CsLiF2 (C2/c): theory against experiment

Volume: calculated: r²SCAN+rVV10 17.22 Å³/atom; DFT-PBE 18.74 Å³/atom; DFT-r2SCAN 17.7 Å³/atom; the RPA on the volume (on PBEsol's orbitals) 17.77 Å³/atom; DFT-HSE06 18.18 Å³/atom | expt.: 17.88 Å³/atom (diffraction)